Simulation summary

## W2MoSi6 (C222), under biaxial strain of +2% in the (001) plane
PBEsol results
atomic volume: 13.7 A^3/atom

## cubic perovskite SrTiO3, in the unit cell of BaTiO3
PBE results
bulk modulus K: 126 GPa
experimental value: unstrained SrTiO3 (Pm-3m): bulk modulus = 172 GPa

## h-BN (P63/mmc), -1.2% biaxial strain in the (0001) plane
r²SCAN results
remark: doubtful
hole conductivity effective mass (directional harmonic mean): 0.958 m₀

## TiTaN2 (P4/mmm)
TPSS results
average DOS within approximately ±0.2 eV of the Fermi level: 0.444 states/eV per atom

## Na2CO3 (C2/m)
PET-OMAD-S (machine-learned potential) results
atomic volume: 11.5 A^3/atom
experimental value: volume = 11.56 Å³/atom (295 K, diffraction)

## VNb2N3 (Immm)
LAK results
magnetic moment: 0.27 Bohr magnetons per atom

## In2NSb (Pmn2_1)
PBE results
remark: doubtful
average DOS within approximately ±0.2 eV of the Fermi level: 0.280 states/eV per atom

## Ga6AsSb5 (P3m1)
LDA results
a-axis lattice constant: 4.239 angstrom
lattice parameter c: 20.72 angstrom
crystallographic density Dx: 5.676 g/cc
mean distance to the closest neighbouring atom: 2.573 angstrom

## Mo4GaSe8 (F-43m), +1.6% biaxial strain in the (001) plane, other dimensions held
PBEsol results
elastic strain energy: 5.748 meV per atom
average in-plane stress (tensile positive): 2.992 GPa

## SbNbC2, nanosheet, in-plane uniaxial ε = +2.4%, ⊥ shortest lattice translation, other dimensions kept constant
PBE results
hole conductivity effective mass (directional harmonic mean): 0.689 m₀

## GaAl2PAs2 (P3m1), 2 GPa
SevenNet-0+D3(BJ) (machine-learned potential) results
atomic volume: 21.4 A^3/atom

## cubic SrRuO3, 5 GPa
r²SCAN results
magnetic moment: 0.41 Bohr magnetons per atom
experimental value: SrRuO3 (orthorhombic) at ambient pressure: saturation moment per atom = 0.28 μB (low temperature)

## elpasolite Cs2LiLuCl6, 1.5 GPa
PET-MAD-S 1.6+D3(BJ) (machine-learned potential) results
atomic volume: 25.9 A^3/atom

## Zr2Mo2InTe8 (Imm2)
PBE results
magnetic moment: 0.04 Bohr magnetons per atom

## CoZnO2 (R-3m), initial structure: R-3m
PBEsol results
atomic volume: 9.4 A^3/atom

## Co3NiSi8 (Cmmm), +4.5% axial strain in the [100] direction
PBE results
atomic volume: 13.2 A^3/atom

## LuYOsMg (F-43m)
r²SCAN results
atomic volume: 21.2 A^3/atom

## SrPb3 (Pm-3m), +3% biaxial strain in the (111) plane
r²SCAN results
a-axis lattice constant: 5.077 angstrom
crystallographic density Dx: 9.014 g/cc
mean distance to the closest neighbouring atom: 3.530 angstrom
minimum first-shell distance around Pb: 3.530 angstrom
largest Pb–ligand distance in the first coordination shell: 3.649 angstrom
(111) out-of-plane strain: -2.053 %

## SnTiSe4 (P-3m1)
r2SCAN+D3(BJ) results
crystallographic density Dx: 5.514 g/cc
mean distance to the closest neighbouring atom: 2.632 angstrom
a-axis lattice constant: 3.700 angstrom
lattice parameter c: 12.25 angstrom
mean distance between the titanium site and the 6 closest atoms: 2.585 angstrom

## TaSiC2 (P63mc)
TPSS results
average DOS within approximately ±0.4 eV of the Fermi level: 0.348 states/eV per atom

## NaCl-type BaO
PBE results
Hill-averaged shear modulus GH: 35.38 GPa
Young's modulus (Voigt–Reuss–Hill average): 90.74 GPa
stiffness matrix element C11: 116.4 GPa
stiffness matrix element C12: 46.09 GPa
stiffness matrix element C44: 35.52 GPa
experimental value: shear modulus = 36 GPa (298 K), C11 = 122 GPa (cubic, single crystal, 298 K), C12 = 48.1 GPa (single crystal, 293 K, ultrasonic), C44 = 33.7 GPa (experimental value quoted from Madelung's handbook)

## antifluorite Rb2Te
r²SCAN results
calculated VBM–CBM gap: 2.29 eV
experimental value: Rb2Te (phase not stated): band gap = 3.3 eV

## NaLiMg2F6 (Amm2), at 10 GPa
MS2 results
hole conductivity effective mass (directional harmonic mean): 2.238 m₀

## SnGeSi2O8 (P2/m), +2% uniaxial strain along [010]
SevenNet-0 (machine-learned potential) results
atomic volume: 9.6 A^3/atom